Simulation summary

DFT-PBE gives tetragonal Zn4TeSeS2 (P-4m2, tetragonal) (1 + 1 superlattice) a volumetric mass density of 4.761 g/cm³, an average nearest-neighbour interatomic distance of 2.436 Å, a cell length a of 4.041 Å, a c lattice constant of 11.37 Å, an average distance between Se and its 4 nearest neighbours of 2.478 Å and an average distance between Te and its 4 nearest neighbours of 2.615 Å.
DFT (LDA) predicts that InGa2AlO6 (R3) (remark: doubtful) has an orientationally averaged effective hole mass (harmonic average) of 1.587 m₀.
DFT-r2SCAN gives orthorhombic ordered Hf0.5Ti0.5Si (Pmc2_1, orthorhombic) (1 + 1 superlattice) an atomic volume of 16 Å^3/atom.
DFT-PBEsol gives hexagonal SnSb (P6/mmm, hexagonal) (1 + 1 superlattice) an atomic volume of 27 Å^3/atom. Measurements on SnSb (Fm-3m) find a volume of 28.79 Å³/atom (diffraction).
PET-MAD-S 1.6+D3(BJ) (machine-learned potential) predicts that a two-dimensional structure of BiSbSe2Te (two layers, turned 180°, Se over Se) has an interlayer binding energy of the bilayer of 0.175 J/m².
DFT-r2SCAN gives rhombohedral FeBiO3 (R3c, rhombohedral) (remark: not the ground state; doubtful: it includes the strain energy of another functional's geometry) an enthalpy of formation of -1.4 eV per atom.
DFT (LDA) predicts that Mn2Fe2Pt2CoNi (Pm) (1 + 1 superlattice) (remark: doubtful: the average over energy may be far from the value at the Fermi level itself, and can even change the other way) has an electronic density of states near the Fermi level (within about 0.4 eV) of 1.301 states/eV per atom.
DFT-PBE gives hexagonal VTaC2 (P-6m2, hexagonal) an electronic density of states near the Fermi level (within about 0.4 eV) of 0.751 states/eV per atom, a spin polarization ratio near the Fermi energy of 2.88 % and a maximum site-projected spin moment of 0.543 μ_B.
DFT (LDA) predicts that a two-dimensional structure of ordered GaTe0.5Se0.5 (remark: doubtful) has an ionisation energy of 5.5 eV.
MACE-MPA-0+D3(BJ) (machine-learned potential) gives trigonal GaIn3Te2SeS (P3m1, trigonal) (3 + 3 superlattice) an enthalpy of formation of -0.4 eV per atom.
RPBE predicts that M'-TaYO4 (P2/c, monoclinic) has a calculated E_gap of 4.0 eV. When it is measured, the optical gap is 5.1 eV (at an unstated temperature, from absorption and luminescence, on a powder).
DFT-PBEsol predicts that A-type Y2O3 (P-3m1) has a CBM effective mass of 0.78 m₀.